Q: What does r²SCAN give for Sr₆IrO (space group No. 162) (uniaxial strain ε = +1.6% along [0001])?
A: The mean lateral strain ε_lat is -0.259 %.

Q: What does PBEsol give for Mg₂ZrAu (space group No. 139) (lattice parameters set to Mg₂ZrCu values)?
A: The bulk modulus K is 101 GPa.

Q: What does r2SCAN+rVV10 give for Pb2CrWO6 (space group Fm-3m) (+1.6% uniaxial strain along [110])?
A: The total magnetic moment per atom is 0.20 μB/atom.

Task: estimate the r2SCAN0 result for YCuF6 (space group R-3m).
Answer: theoretical energy band gap 4.38 eV

Task: estimate the r²SCAN result for Nb₅Mo₃ (space group No. 123) (pressurized to 15 GPa).
Answer: atomic volume 16.0 Å³/atom

Q: What does PBEsol give for Ag₂HgSiSTe₃ (space group No. 8)?
A: The electron band mass is 0.09 m₀.

Task: estimate the B3LYP result for MgHg2Se3 (space group Cc).
Answer: theoretical energy band gap 1.22 eV

Q: What does LDA give for UPt₂Al₃ (space group No. 191) (remark: not the ground state)?
A: The atomic volume is 16.7 Å³/atom.

Task: estimate the LDA+U result for Au₂MoO₄ (space group No. 227).
Answer: harmonic mean of the directional hole effective masses 2.298 m₀

Q: What does RPA@r2SCAN give for RbTlCu₂H₄ (space group No. 216)?
A: The formation energy per atom is 0.08 eV per atom.

Q: What does HSE06+D3 give for Lu2CCl2 (space group R-3m) (at 2 GPa)?
A: The atomic volume is 19.7 Å³/atom.

Task: estimate the PET-OMat-S (machine-learned potential) result for PdNi₂In (space group No. 123).
Answer: modulus of rigidity (Hill average) 52.45 GPa, Hill-averaged Young's modulus 140.8 GPa, second-order elastic constant C11 193.6 GPa, second-order elastic constant C12 134.6 GPa, second-order elastic constant C13 127.9 GPa and second-order elastic constant C33 178.5 GPa

Task: estimate the r²SCAN result for HfMoWN3 (space group Imm2).
Answer: d_max from N to its first coordination shell 2.133 Å

Q: What does rev-vdW-DF2 give for Zr₂TiS₆ (space group No. 162) (P-31m-ordered, unlike-pair fraction 33%)?
A: The atomic volume is 21.2 Å³/atom.

Q: What does WC give for CuAl2-type iron digermanide (uniaxial strain ε = +0.75% along [001])?
A: The D(E) averaged from about 0.2 eV below to about 0.2 eV above EF is 0.490 states/eV per atom, the spin polarization P close to the Fermi level is -13.96 % and the max. atomic spin moment ms is 1.295 Bohr magnetons.
Measurements on unstrained FeGe2 (tetragonal Al2Cu type, I4/mcm) find an ordered moment of 1.2 μB (for Fe).

Q: What does PET-MAD-S 1.6+D3(BJ) (machine-learned potential) give for AgAu₂PSe₄ (space group No. 121)?
A: The atomic volume is 24.1 Å³/atom.